When ordered Al₀.₂₅Ga₀.₇₅Te₀.₇₅Se₀.₂₅ (Cm) is calculated with HSE06+D3, the calculated E_g^dir is 1.509 eV.
We ran DD-PBE0 on Sc₂BiSbSe₆ (Cm) and found that its calculated E_g^dir is 1.393 eV.
When zinc monoselenide (ZnSe) (R3m) is calculated with DFT-HSE06, the calculated E_g^dir is 2.363 eV, the directionally averaged hole effective mass (harmonic mean) is 0.310 m₀, the Voigt–Reuss–Hill shear modulus is 28.76 GPa, the isotropic Young's modulus in the Voigt–Reuss–Hill (VRH) scheme is 74.73 GPa, the single-crystal elastic constant C11 is 103.3 GPa and the single-crystal elastic constant C12 is 46.07 GPa. As measured, ZnSe (F-43m) has a shear modulus of 29.1 GPa and a Young's modulus of 70.3 GPa (polycrystal, CVD material). As measured, ZnSe (zincblende, F-43m) has a band gap of 2.67 eV and a hole mass of 0.6 m_e (300 K).
We ran DFT-r2SCAN on NaCa4Ta3O12 (Im-3m) and found that its calculated E_g^dir is 3.524 eV.
When Na₈SF₆ (R-3) (fixed Ag₈SF₆ cell) is calculated with DFT-HSE06, the calculated E_g^dir is 4.122 eV.
When CaIn₂Te₄ (I422) (under biaxial strain of -4.5% in the (001) plane, other dimensions fixed) is calculated with WC, the calculated E_g^dir is 0.826 eV.
We ran DFT-PBEsol on BaLaFeSnO₆ (Pc) (AFM stacking of FM (001) layers) and found that its calculated E_g^dir is 0.548 eV.
We ran M05-2X on double perovskite Cs₂AgAsCl₆ (fixed Cs₂AgSbCl₆ cell) and found that its calculated E_g^dir is 5.656 eV.
When dibarium trisilicate (Ba₂Si₃O₈) (P2₁) (+0.75% isotropic strain within the (001) plane) is calculated with HSEsol+SOC, the calculated E_g^dir is 6.147 eV.
When lead metastannate (PbSnO₃) (R-3) (at 10 gigapascals) is calculated with DFT-HSE06, the calculated E_g^dir is 3.888 eV and the directionally averaged hole effective mass (harmonic mean) is 1.091 m₀. Experiment gives PbSnO3 (Fd-3m) at ambient pressure a band gap of 2.8 eV (powder, UV-vis diffuse reflectance).
We ran r2SCAN+rVV10 on Cr₂MoS₂Se₄ (P3m1) and found that its calculated E_g^dir is 0.783 eV.
When C₁₀H₄Cl₂N₂S (P-1) (at 6 gigapascals) is calculated with HSE06+D3, the calculated E_g^dir is 1.788 eV.
When ordered InCuHfSe₂.₅S₀.₅ (Pm) (+3% [100] uniaxial strain) is calculated with DFT-HSE06, the calculated E_g^dir is 0.977 eV.
We ran DFT-PBEsol on Pb2ZrO6 (P-3m1) and found that its calculated E_g^dir is 0.611 eV.
When C14H10N4O4 (P-1) (-0.8% uniaxial strain along [100]) is calculated with r2SCAN0, the calculated E_g^dir is 5.214 eV.
We ran PBEsol+D3(BJ) on orthorhombic SiS2 (Ibam) (+2% uniaxial strain along [001]) and found that its calculated E_g^dir is 3.280 eV.
When ordered Hf₀.₂₅Zr₀.₅Ti₀.₂₅O₂ (C222) (under biaxial strain of +3% in the (010) plane, other dimensions fixed) is calculated with GW (G0W0@r2SCAN), the calculated E_g^dir is 4.575 eV.
When ordered CsPbI₀.₇₅Cl₂.₂₅ (Pm) (under biaxial strain of +3% in the (100) plane, other dimensions fixed) is calculated with DFT-HSE06, the calculated E_g^dir is 3.556 eV.
When Rb₂PbCd₂Se₄ (C2/m) (at 6 gigapascals) is calculated with DFT-HSE06, the calculated E_g^dir is 2.566 eV and the median photon energy of the optical transitions is 5.462 eV.
We ran HISS on Ag₂NiGeSe₄ (Pmn2₁) (remark: doubtful: it relaxed to a cell whose proportions differ from the given one's by over 8%) and found that its calculated E_g^dir is 1.156 eV.
When SrLa₂Te₂F₄ (I4/mmm) is calculated with DFT-r2SCAN, the calculated E_g^dir is 1.173 eV.
We ran DFT-r2SCAN on ScBiIn2O6 (P-6m2) and found that its calculated E_g^dir is 2.487 eV.
When Ga₄Al₃N₃As₄ (Imm2) is calculated with BLYP+D3(BJ) (remark: doubtful: the gap is so narrow that the bands may be crossed or inverted), the calculated E_g^dir is 0.110 eV.
We ran DFT-HSE06 on Cd₃WN₄ (I-42m) and found that its calculated E_g^dir is 2.958 eV.
When AuAgCl₆ (P312) (+0.75% isotropic strain within the (0001) plane) is calculated with DFT-HSE06, the calculated E_g^dir is 1.376 eV, the energy relative to the unstrained structure is 0.159 meV atom⁻¹ and the average in-plane stress (tensile positive) is 0.239 GPa.
We ran M06-SX on molybdic anhydride (MoO₃) (P-42₁m) and found that its calculated E_g^dir is 2.754 eV and its median photon energy of the optical transitions is 6.407 eV. As measured, MoO3 (orthorhombic alpha-MoO3, Pnma) has a smallest direct gap of 3.2 eV (nanostructure, diffuse reflectance spectroscopy).
We ran vdW-DF-cx on distrontium stannate (Sr₂SnO₄) (P4₂/ncm) (under biaxial strain of +3.6% in the (001) plane, other dimensions fixed) and found that its calculated E_g^dir is 2.315 eV. When unstrained Sr2SnO4 (Cmce) is measured, the optical gap is 4.6 eV (roughly, at an unstated temperature, by optical absorption).
When C₇H₅Br₂NO₂ (P-1) (+1.5% [001] uniaxial strain) is calculated with HSE06+D3(BJ), the calculated E_g^dir is 3.852 eV and the directionally averaged hole effective mass (harmonic mean) is 3.079 m₀.
When carbon dioxide (CO₂) (Pnma) is calculated with B3LYP, the calculated E_g^dir is 8.619 eV.
We ran DFT-HSE06 on ordered TaInOBr₀.₅Cl₃.₅ (P1) and found that its calculated E_g^dir is 2.050 eV.
When Hg₃HfSe₂Br₆ (P2₁/c) (shear strain of +1.12% between the [100] and [010] directions) is calculated with AM05, the calculated E_g^dir is 2.082 eV.
When Zr4Se2TeS5 (Cm) is calculated with GW (G0W0@r2SCAN), the calculated E_g^dir is 1.117 eV.